{"compound": "Zn8LaCa3", "space_group": "P3, trigonal", "system": "neutral Ca vacancy (next to 3 Ca, 1 La and 12 Zn), supercell size: 36 atoms", "method": "r2SCAN+SOC", "DOS near EF (about ±0.4 eV) [states/eV per atom]": 0.454}
{"compound": "MoNb2Zr3N6", "space_group": "P-6m2, hexagonal", "system": "neutral antisite Mo on the Zr sublattice (site 2 of 2), supercell size: 48 atoms", "method": "SG4", "DOS near EF (about ±0.4 eV) [states/eV per atom]": 0.413}
{"compound": "Ni3AgY2Ge4", "space_group": "C222, orthorhombic", "method": "HISS", "DOS near EF (about ±0.4 eV) [states/eV per atom]": 0.301}
{"compound": "LaPdCd", "space_group": "P31m", "system": "neutral Pd interstitial, 27-atom cell", "method": "DFT-PBEsol", "DOS near EF (about ±0.4 eV) [states/eV per atom]": 0.650}
{"compound": "W14TaZr", "space_group": "Cmmm, orthorhombic", "system": "neutral W vacancy (site 6 of 6), supercell size: 32 atoms", "method": "DFT-PBEsol", "DOS near EF (about ±0.4 eV) [states/eV per atom]": 0.517}
{"compound": "Fe8V4Y", "space_group": "I4/mmm, tetragonal", "system": "neutral Fe vacancy (site 2 of 2), supercell size: 26 atoms", "method": "DFT-PBEsol", "remark": "doubtful", "DOS near EF (about ±0.4 eV) [states/eV per atom]": 1.230, "degree of spin polarisation around EF [%]": -3.40, "net spin magnetic moment per cell [μB]": 13.19, "max. atomic spin moment ms [μB]": 1.443}
{"compound": "tetragonal diiron boride", "space_group": "I4/mcm, tetragonal", "method": "DFT (LDA)", "DOS near EF (about ±0.4 eV) [states/eV per atom]": 0.926, "degree of spin polarisation around EF [%]": -3.61, "max. atomic spin moment ms [μB]": 1.636, "experiment": "ordered moment = 1.9 μB (tetragonal CuAl2-type, for Fe)"}
{"compound": "NiPd3Ge4", "space_group": "Pm, monoclinic", "system": "neutral antisite Pd on the Ni sublattice, supercell size: 32 atoms", "method": "DFT-PBEsol", "DOS near EF (about ±0.4 eV) [states/eV per atom]": 0.291}